PBEsol run on Al2In3P5 (R3m), (11-20) facet, slab thickness = 8.1 Å finished: electron affinity = 4.15 eV
HSE06 run on SnGeTeSe (P1) finished: computed band gap = 0.22 eV
PBEsol run on Ni2SbAs (P-6m2), (11-20) surface, 9.4 Å film finished: surface energy = 1.11 J/m2
HSE06 run on arsenopyrite FeAsS, (0 1 0) facet, slab thickness = 8.4 Å (remark: doubtful: the step to a band edge, which was taken from another method's bands, may not hold here) finished: electron affinity = 4.47 eV
r2SCAN run on TaHf2C3 (Immm), neutral missing carbon atom (site 1 of 2), 30-atom supercell finished: density of states within about 0.4 eV of the Fermi level = 0.208 states/eV per atom
PBEsol run on SnAgSc (P31m) finished: density of states within about 0.4 eV of the Fermi level = 0.301 states/eV per atom
optB88-vdW run on NbSe2 (P63/mmc), 2D sheet, 1 ML finished: work function = 5.69 eV [experimental value: NbSe2 (P63/mmc): work function = 5.9 eV]
r2SCAN run on TlSe-type InTlTe2 finished: volume = 33.8 Å³/atom [experimental value: volume = 32.28 Å³/atom (diffraction)]
PBEsol run on CoTi (Pm-3m), substitutional magnesium on the titanium site, 1/16 substitution finished: lattice constant a = 2.937 Å, mean distance from the doped site to its 8 nearest neighbours = 2.622 Å, change in volume per atom = 0.130 %
PBEsol run on ScGaN2 (R-3m), C substituting for N, 1 in 14 (remark: doubtful: it includes the strain energy of another functional's geometry) finished: substitution energy = 3.75 eV
PBEsol run on TiN, (0 0 1) facet, slab thickness = 14.7 Å finished: work function = 2.93 eV [experimental value: TiN (Fm-3m): work function = 4.5 eV (approximate value)]
rev-vdW-DF2 run on graphite (C) (P63/mmc), 2D sheet, 3 layers thick finished: cleavage energy = 0.38 J/m2
PBE+D3(BJ) run on GaInS2 (R3m), 2D sheet, 3 layers thick (remark: doubtful) finished: electron affinity = 4.26 eV
PBEsol run on Ga3InS6 (R3) (remark: doubtful: the result may owe much to the strain of another method's geometry) finished: computed gap between filled and empty levels = 0.175 eV
r2SCAN run on NaK (Pm-3m) finished: volume = 54.9 Å³/atom
PBE run on Al2GaSb3 (P3m1), (11-20) facet, slab thickness = 6.6 Å finished: mean distance to the nearest neighbour = 2.689 Å, distance between the film's outermost nuclei = 4.933 Å, shortest distance between two atoms = 2.676 Å